Computed values

compound  symmetry  case  method  result  experiment
Zn3In3Si2TaO14  P321  -  PBE0  theoretical smallest direct gap 4.450 eV  -
Hf2Ti2S5Se3  Pm  -  HSE06+D3  theoretical smallest direct gap 0.687 eV  -
Ca3MgS4  Cmmm  -  r2SCAN  theoretical smallest direct gap 2.968 eV  -
C6H17SbN2O5  P-1  -  HSE06+D3  theoretical smallest direct gap 4.232 eV; hole mass (harmonic mean over directions) 7.441 m_e  -
SbOCl  P4/nmm  using the SbOBr cell parameters  HSE06+D3  theoretical smallest direct gap 4.103 eV; median energy of the optical transitions 6.816 eV  -
Rb4HfSe4  I-42m  on the lattice of Rb4HfS4  HSE06  theoretical smallest direct gap 3.249 eV  -
zinc-blende CdSe  F-43m  +2.4% biaxial strain in the (110) plane  r2SCAN  theoretical smallest direct gap 0.820 eV  unstrained CdSe (zincblende, F-43m): band gap 1.7 eV (300 K)
Ag6Ge2O7  P21  +1% uniaxial strain along [001]  HSE06  theoretical smallest direct gap 1.418 eV; energy relative to the unstrained cell 0.126 meV/atom; uniaxial stress, positive in tension 0.277 GPa  -
Mg2CdZn2O5  I-4m2  -  HSE06  theoretical smallest direct gap 2.725 eV  -
Ag6SbPTe6  R3m  -  PBE0@PBE  theoretical smallest direct gap 1.986 eV  -
Mg2InSbN4  Pmn2_1  -  HSE06  theoretical smallest direct gap 2.291 eV  -
BaIn2O4  P2_1/m  -1.6% isotropic strain within the (100) plane  PBEsol  theoretical smallest direct gap 2.452 eV  unstrained BaIn2O4 (monoclinic, P21/c): band gap 2.8 eV (powder, diffuse reflectance)
LuTaSe4  P2/c  -  HSE12s  theoretical smallest direct gap 1.221 eV  -
ordered Ti0.5Zr0.5O2  C2/m  -1.5% strain applied along the [001] axis  HSE06  theoretical smallest direct gap 4.927 eV; median energy of the optical transitions 8.832 eV  unstrained Ti0.5Zr0.5O2 (alloy, Pbcn): band gap 3.65 eV (diffuse reflectance at room temperature)
C28H14O6  P2_1/c  -  HSEsol  theoretical smallest direct gap 1.012 eV  -
K2SiBr6  I4/m  -  HSE06  theoretical smallest direct gap 3.013 eV; median energy of the optical transitions 9.317 eV  -
SnSi5  Fmm2  -  GW (G0W0@r²SCAN)  theoretical smallest direct gap 0.587 eV  -
Pb6SnO8  Fm-3m  -  r2SCAN  theoretical smallest direct gap 0.186 eV  -
ordered KBr0.8I0.2  C2/m  using the Tl5Br4I cell parameters  SCAN  theoretical smallest direct gap 4.432 eV  -
Cd3Hg2Se4Te  R3m  -  HISS+SOC  theoretical smallest direct gap 0.332 eV; hole mass (harmonic mean over directions) 0.172 m_e  -
Na3TaSe3Te  Cmc21  -  HSE12s  theoretical smallest direct gap 1.909 eV  -
C12H8AgN5O3  C2  external pressure of 3 GPa  rVV10  theoretical smallest direct gap 1.444 eV  -
Mg7S3Te4  R3m  -  BEEF-vdW  theoretical smallest direct gap 1.638 eV  -
CdMgSe2  Cmc21  -  PBEsol  theoretical smallest direct gap 0.552 eV  -